{"compound": "orthorhombic Ga1 Ir1 Zr1", "space_group": "Pnma", "method": "DFT-PBE", "net spin moment [μ_B/atom]": 0.0}
{"compound": "hexagonal Co1 Re3", "space_group": "P6_3/mmc", "method": "DFT (r2SCAN)", "net spin moment [μ_B/atom]": 0.2}
{"compound": "KPdF3", "space_group": "Pnma", "method": "a study of an altermagnet's splitting in HSE06 (with r2SCAN's k-mesh correction)", "remark": "from a coarse k-mesh", "HSE06-calculated average altermagnetic (AM) splitting of opposite-spin bands [eV]": 0.003}
{"compound": "tetragonal C2 Co1 U1", "space_group": "P4/nmm", "method": "DFT-PBE", "net spin moment [μ_B/atom]": 0.0}
{"compound": "Ta2NiB2H", "space_group": "P4/mbm", "method": "DFT (r2SCAN)", "net spin moment [μ_B/atom]": 0.0}
{"compound": "RbGeBr3", "space_group": "P212121", "method": "r2SCAN+rVV10", "net spin moment [μ_B/atom]": 0.0}
{"compound": "cubic BaFeO3", "method": "DFT (r2SCAN)", "remark": "the crystal is unstable", "decomposition energy per O2 released [eV per molecule]": 2.08}
{"compound": "orthorhombic Cs2 Se3", "space_group": "Cmc2_1", "method": "DFT (r2SCAN)", "net spin moment [μ_B/atom]": 0.0}
{"compound": "cubic Al1 Y3", "space_group": "Pm-3m", "system": "(110)-oriented surface", "method": "DFT (r2SCAN)", "electron work function [eV]": 2.7}
{"compound": "monoclinic Li2ZrO3", "space_group": "C2/c", "method": "DD-r2SCANH with spin-orbit coupling", "energy by which the lowest direct gap exceeds the band gap with the DD-r2SCANH functional [eV]": 0.02}
{"compound": "rhombohedral Rb1 Se2 U1", "space_group": "R-3m", "method": "DFT-PBE", "formation enthalpy [eV per atom]": -1.2}
{"compound": "orthorhombic Ba1 Cd1 O2", "space_group": "Pnma", "observed": "volume 16.86 Å³/atom (diffraction)", "method": "r2SCAN+rVV10", "cell volume per atom [Å^3/atom]": 17}
{"compound": "trigonal Bi1 Br3 Hg3", "space_group": "P31m", "method": "hybrid DFT (HSE06)", "theoretical band gap [eV]": 1.5}
{"compound": "L21 Rh2MnAl", "method": "DFT-PBE", "formation enthalpy [eV per atom]": -0.7}
{"compound": "Al3BC", "space_group": "R3m", "method": "DFT (r2SCAN)", "crystal density [g/cm³]": 2.83, "formation energy with respect to competing phases [meV per atom]": 40, "crystal binding energy relative to isolated atoms [eV per atom]": 5.07, "N(EF) [per eV per atom]": 0.03}
{"compound": "CaCu5-type ThIr5", "observed": "volume 17.51 Å³/atom (diffraction)", "method": "DFT (r2SCAN)", "cell volume per atom [Å^3/atom]": 18}